{"formula": "HfZrN2O", "sg": "I4mm, tetragonal", "xc": "HSE06 hybrid DFT", "volume [Å³ per atom]": 17.3}
{"formula": "KInSe2", "sg": "I-42d, tetragonal", "xc": "DFT (PBEsol)", "volume [Å³ per atom]": 31.7, "experimental value": "KInSe2 (C2/c): volume = 31.17 Å³/atom (diffraction)"}
{"formula": "BaCdO2", "sg": "P4/mmm", "xc": "MACE-MPA-0 (machine-learned potential)", "energy of formation [eV per atom]": -1.70}
{"formula": "AgCu", "sg": "R-3m, rhombohedral", "case": "+1.5% uniaxial strain along [0001]", "xc": "r2SCAN meta-GGA", "volume [Å³ per atom]": 14.7}